Computed values

We ran GFN1-xTB (tight binding) on Nb$_8$Re in I4/mmm and found that its volume per atom is 18 A^3/atom.
When TaW5Re in Fmm2 is calculated with r2SCAN, the volume per atom is 16 A^3/atom.
We ran GFN1-xTB (tight binding) on Ga$_2$PAs in P$\bar{4}$m2 and found that its volume per atom is 23 A^3/atom.
We ran vdW-DF3-opt1 on H$_8$N$_2$ClF in F$\bar{4}$3m and found that its volume per atom is 8 A^3/atom.
We ran r2SCAN on In$_3$AlAs$_4$ in P1 and found that its volume per atom is 27 A^3/atom.
Experiment gives CO2 (Pa-3) at ambient pressure a volume of 14.82 Å³/atom (150 K, diffraction). When CO2 in Pbcn (at 1.5 GPa) is calculated with rev-vdW-DF2, the volume per atom is 13 A^3/atom.
When Zr6OsNi in I4/mmm is calculated with PBEsol, the volume per atom is 19 A^3/atom.
We ran PET-OMat-S (machine-learned potential) on TiVO3 in Pm-3m (remark: not the ground state) and found that its volume per atom is 11 A^3/atom.
We ran PBEsol on Ni3Ag3Sn2 in P4mm (-1.2% biaxial strain in the (001) plane) and found that its volume per atom is 15 A^3/atom.
When NbPd$_2$ in Immm (uniaxially strained by +3% along [100]) is calculated with r2SCAN, the volume per atom is 16 A^3/atom.
We ran r²SCAN+rVV10 on Y$_3$Ni$_4$Zn$_2$ in C2/m and found that its volume per atom is 17 A^3/atom.
We ran PET-OMat-S (machine-learned potential) on strontium boride in Pm$\bar{3}$m (uniaxially strained by -2.25% along [110]) and found that its volume per atom is 10 A^3/atom.